First-principles data

monoclinic Sr2Si3O8(100) slab (No. 14); DFT (r2SCAN); surface energy: 0.91 J/m2
rhombohedral TlLaSe2 (No. 166); r²SCAN+rVV10; net moment: 0.00 μB/atom
monoclinic Cs5RbPtTe2(111) slab (No. 6); r²SCAN+rVV10; surface energy: 0.29 J/m2
gamma-Ge3N4 (No. 227); hybrid DFT (HSE06); theoretical least direct gap: 3.47 eV
tetragonal ZrTaIr2GeSb(112) slab (No. 115); DFT (r2SCAN); surface energy: 2.12 J/m2
monoclinic NaFeAs2O7 (No. 5); r²SCAN+U; net moment: 0.00 μB/atom
orthorhombic MgTiO3 (No. 73); DFT (r2SCAN); volume: 10.3 Å³/atom; vs measured: MgTiO3 (R-3): volume 10.25 Å³/atom (diffraction)
triclinic LiMoO3(111) slab (No. 2), against: TiO2; r²SCAN+rVV10; semilocal ionisation energy: 4.69 eV; semilocal electron affinity: 3.47 eV
Ba3HfO5 (P4/mmm); DFT (r2SCAN); theoretical band gap: 3.12 eV
orthorhombic BaAgScTe3 (No. 63); DFT (r2SCAN); theoretical least direct gap: 0.91 eV
rhombohedral MgZr2Nb2Al5 (No. 166), compare: mixture; DFT (PBEsol); volume in PBEsol: 17.45 Å³ per atom; formation energy in PBEsol: -0.356 eV per atom
cubic TiPd2Be (No. 225); DFT (r2SCAN); shear modulus: 21 GPa; Young's modulus: 60 GPa
tetragonal SrCuAl3(112) slab (No. 107); DFT (r2SCAN); surface energy: 1.01 J/m2
monoclinic ThMgAl44Si14 (No. 3); DFT (r2SCAN); density: 3.15 g/cm³; energy above competing phases: 165 meV/atom; cohesive energy: 3.72 eV/atom; states at Fermi level: 0.36 per eV per atom
orthorhombic Zn2PH2F3 (No. 59); hybrid DFT (HSE06); volume: 15.1 Å³/atom
cubic Mg3ZnTe4 (No. 215); DFT (r2SCAN); volume: 32.4 Å³/atom